First-principles data

AgS3SrY in C2/m, #12 by HSE06 with spin-orbit coupling → theoretical electronic band gap 1.78 eV
AuO2Sc in P63/mmc, #194 by HSEsol → theoretical electronic band gap 2.83 eV
Ir4MnV3 in Cmmm, #65 by r2SCAN → theoretical electronic band gap 0.00 eV
O5Pb3 in Cmce, #64 by r2SCAN → theoretical electronic band gap 1.29 eV
Ag8AlBa16O32Sc7 in I4/mmm, #139 by HSE06 → theoretical electronic band gap 3.17 eV
La5NO2S4 in C2/m, #12 by HSE06 → theoretical electronic band gap 2.29 eV
Te2Tl2Y5 in Cmce, #64 by r2SCAN → theoretical electronic band gap 0.00 eV
Br3HgK in C2/c, #15 by HSE06 → theoretical electronic band gap 2.41 eV
Bi4MnO18Si5 in Pm, #6 by HSE06 → theoretical electronic band gap 2.66 eV
Pb3Sr5 in I4/mcm, #140 by HSE06 → theoretical electronic band gap 0.00 eV
Cu3O5Sr2 in Cmmm, #65 by r2SCAN → theoretical electronic band gap 0.60 eV
O12P4Sn in Pbcn, #60 by HSE06 → theoretical electronic band gap 5.69 eV
spinel CdIn2S4 by DD-RSH-CAM with spin-orbit coupling → theoretical electronic band gap 2.59 eV; vs experimental value: band gap 2.2 eV (spinel, 298 K, indirect)
BaRh2Si9 in C2/c, #15 by HSEsol → theoretical electronic band gap 0.34 eV
cubic spinel In2O4Zn by r2SCANh → theoretical electronic band gap 2.81 eV
Cu2GeSe4Sr in Ama2, #40 by HSE06 → theoretical electronic band gap 1.69 eV
Sr3Zn in P4/mmm by r2SCAN+rVV10 → theoretical electronic band gap 0.00 eV
CoC2N4H2 in Pnnm by HSE06 → theoretical electronic band gap 3.25 eV
Bi2Br3Cs3I6 in P-3m1, #164 by HSE06 → theoretical electronic band gap 2.52 eV; vs experimental value: band gap 2.04 eV (P-3m)
Ba3N2OZn in P4/mmm, #123 by HSE06 → theoretical electronic band gap 1.29 eV
Cd5TeSe4 in R3m by G0W0 with spin-orbit coupling → theoretical electronic band gap 0.81 eV; vs experimental value: CdSe0.8Te0.2 (alloy, P63mc): band gap 1.56 eV (film, optical absorption)
HgIn2Te in R-3m by HSE06 → theoretical electronic band gap 0.00 eV
Gd3O7Sb in Cmcm, #63 by HSE06 → theoretical electronic band gap 4.63 eV
Ba2Bi2O5 in P21/c, #14 by DD-RSH-CAM with spin-orbit coupling → theoretical electronic band gap 3.58 eV